DFT results

orthorhombic Ba₂ZnO₃ (space group #71), -1% uniaxial strain parallel to [100] by DFT-PBEsol => mh* (harmonic average over directions) 1.479 m_e, elastic strain energy 0.533 meV/atom, axial stress under uniaxial loading (tensile positive) -0.942 GPa
trigonal Ac₂O₃ (space group #164), (0001)-plane biaxial strain: -3% by OFR2 => V/N 17 Å³ per atom [experiment: unstrained Ac2O3 (P-3m1): volume 18.16 Å³/atom (diffraction)]
monoclinic AuSbSe (space group #12) by DFT-r2SCAN => ΔEf -0.1 eV atom⁻¹
monoclinic Ag₂HgSiS₃Se (space group #8) by MACE-MPA-0 (machine-learned potential) => G_VRH 14.27 GPa, modulus of elasticity (Hill average) 38.90 GPa, Voigt-Reuss-Hill Poisson ratio ν_VRH 0.363, longitudinal wave speed cL in a polycrystal 3.518 km s⁻¹, transverse wave speed cT in a polycrystalline solid 1.633 km s⁻¹, θD^el 189.8 K
hexagonal Nb₂RuCu₃ (space group #194), with the lattice vectors of Nb₂RuAl₃ by DFT-PBEsol => density of states N(E) averaged over approximately EF ± 0.4 eV 1.246 states/eV per atom
Mn3Ga (space group Pmm2) by DFT-HSE06 => lowest ω_opt(Γ) (< 0 if imaginary) 86.63 1/cm
monoclinic ordered Sn₀.₅Si₂.₅N₄ (space group #6), applied [010]–[001] shear of +2.25% by DFT-PBEsol => strong-absorption edge at α = 10 × 10⁴ cm⁻¹ 4.254 eV, reflectance R at λ = 589 nm 14.96 %, optical constant n at 589 nm 2.262, extinction coefficient k at 589 nm 0.000, optical constant n at 193 nm 2.760, extinction coefficient k at 193 nm 0.763
monoclinic AgCuIn₂Se₂Te₂ (space group #5) by PET-OMAD-S+D3(BJ) (machine-learned potential) => ΔEf -0.2 eV atom⁻¹
cubic BeCd₃S₄ (space group #215) by DFT-PBEsol => calculated smallest direct gap 1.709 eV
Zr2PbP (space group P63/mmc) by PET-OMat-S (machine-learned potential) => ΔEf -0.9 eV atom⁻¹
tetragonal CuGeOS (space group #129) by DFT (LDA) (remark: doubtful: it includes the strain energy of another functional's geometry) => ΔEf -0.6 eV atom⁻¹
1T-Gd₂CCl₂ (space group #164) by HISS (remark: doubtful) => mh* (harmonic average over directions) 1.050 m_e
hexagonal BaCaNH (space group #186) by DFT-r2SCAN => electron effective mass 2.89 m_e
triclinic C₁₂H₁₂Cl₄N₂Pd (space group #2) by r2SCAN+D3(BJ) (remark: doubtful) => lattice parameter c 8.206 Å
tetragonal ScMnRuGe₂ (space group #119) by OFR2 => calculated band gap 0.0 eV
Zr5MoSi4 (space group P4/m) by mBEEF => reflectance R at λ = 589 nm 51.64 %, optical constant n at 589 nm 3.365, extinction coefficient k at 589 nm 2.963, optical constant n at 193 nm 2.152, extinction coefficient k at 193 nm 2.429
orthorhombic Si₂N₂O (space group #36) by TM => calculated smallest direct gap 5.077 eV
Ba7As3N2 (space group I4/mmm) by DFT-PBEsol => density of states N(E) averaged over approximately EF ± 0.4 eV 0.505 states/eV per atom
tetragonal TaMoN (space group #129) by LAK => ΔEf -0.8 eV atom⁻¹
Ru3Ag2Ni7 (space group P3m1) by SevenNet-0 (machine-learned potential) => V/N 13 Å³ per atom
monoclinic C₁₀H₆Tl₂F₄N₄ (space group #12), at 4 GPa by HSE06+D3(BJ) => calculated smallest direct gap 2.987 eV
monoclinic K₂CaMn₂Te₄ (space group #8) by DFT-PBEsol => electron effective mass 3.71 m_e
trigonal TiCo₂Si₆ (space group #164), (11-20)-plane biaxial strain: -2% by DFT-r2SCAN => V/N 14 Å³ per atom
orthorhombic Ti₂Pt₃Ni₃ (space group #47) by PET-OMat-S (machine-learned potential) => bulk modulus B 211 GPa